Computed values

We ran DFT-PBEsol on Si3As4 (space group P31c) and found that its heat of formation is 0.1 eV atom⁻¹.
We ran r²SCAN+D3(BJ) on an isolated sheet of NbWS2Se2 (space group Cm, #8) (1 layer) and found that its heat of formation is -0.9 eV atom⁻¹.
When CsGaS2-mC16 is calculated with DFT-PBE, the heat of formation is -1.1 eV atom⁻¹.
We ran PET-OMat-S+D3(BJ) (machine-learned potential) on an isolated sheet of WSSe (space group P-3m1, #164) (1 layer) and found that its heat of formation is -0.6 eV atom⁻¹.
We ran MACE-MPA-0 (machine-learned potential) on cobalt ruthenium nickel silicide (Co2RuNi2Si10) (space group Imm2, #44) and found that its heat of formation is -0.4 eV atom⁻¹.
When indium aluminum gallium oxide (InAl2GaO6) (space group R3, #146) is calculated with PBEsol+D3(BJ) (remark: doubtful: it includes the strain energy of another functional's geometry), the heat of formation is -2.5 eV atom⁻¹.
We ran DFT-PBEsol on GaSc2AlO6 (space group R3) and found that its heat of formation is -3.1 eV atom⁻¹.
Experimentally, ZnWO4 (P2/c) has a formation enthalpy of -2.126 eV/atom (298 K, Kubaschewski's thermochemical tables). We ran r²SCAN+rVV10 on ZnWO4 (space group C2/c) and found that its heat of formation is -2.1 eV atom⁻¹.
As measured, K2WBr6 (phase not stated) has a formation enthalpy of -1085 kJ/mol, or -1.249 eV/atom (single crystal, 298 K). When potassium tungsten bromide (K2WBr6) (space group Fm-3m, #225) is calculated with DFT-r2SCAN, the heat of formation is -1.3 eV atom⁻¹.
We ran RPBE on Ge2N2O (space group Cmc2_1, #36) (remark: doubtful: it includes the strain energy of another functional's geometry) and found that its heat of formation is -0.3 eV atom⁻¹.
We ran DFT-PBE on Ga3PAsSb (space group Imm2, #44) and found that its heat of formation is -0.3 eV atom⁻¹.
We ran DFT-PBE on intermetallic Fe2PtPd (space group Pmmm, #47) and found that its heat of formation is -0.1 eV atom⁻¹.
When titanium palladium silicide (TiPdSi2) (space group Pmn2_1, #31) is calculated with DFT (LDA) (remark: doubtful: it includes the strain energy of another functional's geometry), the heat of formation is -0.6 eV atom⁻¹.
We ran SevenNet-0 (machine-learned potential) on ZrNi4As2 (space group P42/mnm) and found that its heat of formation is -0.6 eV atom⁻¹.
We ran PET-OMat-S (machine-learned potential) on intermetallic Co2PtNiAl4 (space group P4/mmm, #123) and found that its heat of formation is -0.7 eV atom⁻¹.
We ran SevenNet-l3i5 (machine-learned potential) on magnesium zinc cadmium oxide (Mg2Zn3CdO6) (space group Cm, #8) and found that its heat of formation is -1.7 eV atom⁻¹.
We ran DFT-PBE on In2Ga2N3As (space group Cm, #8) (remark: doubtful: it includes the strain energy of another functional's geometry) and found that its heat of formation is 0.1 eV atom⁻¹.
When SrCaSnPbO6 (space group I-4, #82) is calculated with SCAN (remark: doubtful: it includes the strain energy of another functional's geometry), the heat of formation is -2.2 eV atom⁻¹.
When MoGeSi (space group Cmmm, #65) is calculated with RPBE (remark: doubtful: it includes the strain energy of another functional's geometry), the heat of formation is -0.3 eV atom⁻¹.
We ran PET-OMAD-S (machine-learned potential) on intermetallic PdAu2Ag (space group P2/m, #10) and found that its heat of formation is -0.1 eV atom⁻¹.
As measured, HfB2 (P6/mmm) has a formation enthalpy of -336.2 kJ/mol, or -1.161 eV/atom (hexagonal). We ran DFT-r2SCAN on hexagonal hafnium diboride and found that its heat of formation is -1.1 eV atom⁻¹.
When CsCaBr3 (space group P63/mmc) is calculated with MACE-MPA-0 (machine-learned potential), the heat of formation is -2.1 eV atom⁻¹.
We ran MACE-MPA-0 (machine-learned potential) on hafnium zirconium tungsten nitride (Hf2ZrW3N6) (space group P3, #143) and found that its heat of formation is -0.8 eV atom⁻¹.
When Si3GeSn2 (space group P3m1, #156) is calculated with DFT (LDA) (remark: doubtful: it includes the strain energy of another functional's geometry), the heat of formation is 0.2 eV atom⁻¹.